Crystal & Symmetry & Case & Theory & Remark & Highest phonon wavenumber at q = 0 (without LO–TO splitting) [cm^-1] & experimental value \\
\hline
cubic zirconium dodecaboride & Fm3̄m, cubic & under biaxial strain of +2.4% in the (111) plane, other dimensions fixed & GGA-PBEsol & without LO-TO splitting & 1048 & unstrained ZrB12 (Fm-3m): highest zone-centre phonon = 1090 cm⁻¹ (single crystal, polarised Raman scattering) \\
tetragonal MoV₂Ge₂ & P4/mbm, tetragonal & - & GGA-PBEsol & without LO-TO splitting & 333 & - \\
cubic W₃Co & Fm3̄m, cubic & - & EAM (force field) & without LO-TO splitting & 209 & - \\
orthorhombic ZrNiCoSi₂ & F222, orthorhombic & - & PET-OMat-S (machine-learned potential) & without LO-TO splitting & 475 & - \\
tetragonal MnScGe & P4/nmm, tetragonal & - & SevenNet-l3i5 (machine-learned potential) & without LO-TO splitting & 243 & - \\
LiGeBiTe3 & P3m1 & - & DFT-LDA & without LO-TO splitting & 226 & - \\
orthorhombic V₃Mo₅ & Cmmm, orthorhombic & - & MACE-MPA-0 (machine-learned potential) & without LO-TO splitting & 276 & - \\
monoclinic MgSrBa₂S₄ & P2/m, monoclinic & - & GGA-PBEsol & without LO-TO splitting & 266 & - \\
cubic Co₇Mn & Fm3̄m, cubic & - & SevenNet-l3i5 (machine-learned potential) & without LO-TO splitting & 306 & - \\
Mn2O3 & R-3 & - & GGA-PBEsol & without LO-TO splitting & 582 & - \\
orthorhombic ordered Cd₀.₅Mg₀.₅Se₀.₅Te₀.₅ & Pmn2₁, orthorhombic & - & GGA-PBEsol & without LO-TO splitting & 288 & - \\
ScMn2 & Fd-3m & - & PET-OMat-S (machine-learned potential) & without LO-TO splitting & 295 & - \\